Ti2PtAg (P4/mmm) by r2SCAN -> theoretical E_gap 0.00 eV
Cs2Ca2AsP (P4mm) by DD-r²SCANH -> theoretical E_gap 2.76 eV
Sr2CaO3 (P-3m1) by PBEsol -> theoretical E_gap 3.19 eV
Ti2CuAl3 (R-3m), +2.25% biaxial strain in the (11-20) plane, other dimensions held by HSE06 -> theoretical E_gap 0.00 eV
TlGa4AlP6 (P3m1) by HISS -> theoretical E_gap 1.78 eV
rhombohedral BN, +2% uniaxial strain along [11-20] by sX-LDA -> theoretical E_gap 4.91 eV [expt.: unstrained BN (3-layer polytype, R3m): optical gap = 5.95 eV (8 K, micro-photoluminescence)]
SrNiSnGe2 (I4mm) by HSE06 -> theoretical E_gap 0.00 eV
K2YBiS4 (P2/m), +1.5% uniaxial strain along [100] by r²SCAN+D3(BJ) -> theoretical E_gap 2.52 eV
InAlMo2O8 (P-3m1) by HSE12s -> theoretical E_gap 3.98 eV
MgHgSn2P4 (I-4), +1.6% uniaxial strain along [001] by DD-RSH-CAM -> theoretical E_gap 1.23 eV
HfPt5Al (P4/mmm) by HSE06 -> theoretical E_gap 0.00 eV
SrHg3F8 (Pm-3m) by r2SCAN -> theoretical E_gap 2.23 eV
La6CuAuGa4 (I4/mmm) by HISS -> theoretical E_gap 0.00 eV
CdCu6Si (P-6m2) by r²SCAN+rVV10 -> theoretical E_gap 0.00 eV
CaReBr5Cl (P1) by LDA (remark: not the ground state) -> theoretical E_gap 0.36 eV
In2Si2O7 (C2/m), -2.4% uniaxial strain along [010], other dimensions held by r²SCANh (remark: doubtful: the step to a band edge, which was taken from another method's bands, may not hold here) -> theoretical E_gap 4.70 eV
KNaCd2Bi2 (P4mm) by HSE06 -> theoretical E_gap 0.00 eV
NiGe2 (Pnnm), on the lattice of PtGe2 by WC -> theoretical E_gap 0.00 eV
PbNb2O6 (C2/m) by TM -> theoretical E_gap 2.75 eV
ZnCdS2 (P-4m2) by HSE06 -> theoretical E_gap 2.54 eV
KZrO3 (C2/m) by PBEsol -> theoretical E_gap 3.24 eV
NbW2RuC4 (Cmm2) by HSE06 -> theoretical E_gap 0.00 eV
hexagonal close-packed Al, -0.8% uniaxial strain along [0001] by HISS -> theoretical E_gap 0.00 eV [expt.: unstrained Al (phase not stated): band gap = 0 eV (a metal, no gap)]
NaAgPtBr6 (P312) by M06-SX -> theoretical E_gap 2.23 eV